Calculated properties

With DFT (r2SCAN), we obtain for PdNiAuIn (space group Pmmm) (-1% biaxial strain in the (001) plane) a cell volume per atom of 15.4 Å^3/atom.
With r2SCAN+rVV10, we obtain for L12 Ni3Fe (uniaxial strain ε = -1% along [110]) a cell volume per atom of 10.7 Å^3/atom. Experimentally, unstrained Ni3Fe (Pm-3m) has a volume of 11.14 Å³/atom (diffraction).
With MACE-MPA-0 (machine-learned potential), we obtain for TiTaNi2Si2 (space group Amm2, orthorhombic) (remark: doubtful: it relaxed to a cell whose proportions differ from the given one's by over 8%) a cell volume per atom of 13.6 Å^3/atom.
With HSE12, we obtain for HfZr3Ti2N6 (space group P-3m1, trigonal) a cell volume per atom of 10.9 Å^3/atom.
Calculations on SrAl2S4 (space group I422, tetragonal) ((110) in-plane biaxial strain of +0.8%) with DFT (PBEsol) yield a cell volume per atom of 23.0 Å^3/atom.
Calculations on Ti2InN (space group R-3m, rhombohedral) with HSE03 yield a cell volume per atom of 14.2 Å^3/atom.
With DFT (PBEsol), we obtain for Sc3Zr2TiCo6 (space group Cmmm, orthorhombic) ((001) in-plane biaxial strain of -2.4%) a cell volume per atom of 14.4 Å^3/atom.
With DFT (r2SCAN), we obtain for Rb3At2IBr3Cl3 (space group Cm, monoclinic) a cell volume per atom of 37.1 Å^3/atom.
With PET-OMat-S+D3(BJ) (machine-learned potential), we obtain for Sr3SeO6 (space group R-3) a cell volume per atom of 14.0 Å^3/atom.
With PET-OMAD-S (machine-learned potential), we obtain for RbZnInBr6 (space group P312, trigonal) a cell volume per atom of 34.2 Å^3/atom.
Calculations on WRu2Ag (space group Ama2, orthorhombic) with r2SCAN+SOC yield a cell volume per atom of 14.7 Å^3/atom.
With MACE-MPA-0 (machine-learned potential), we obtain for WSb2 (space group I4/mcm, tetragonal) a cell volume per atom of 21.2 Å^3/atom.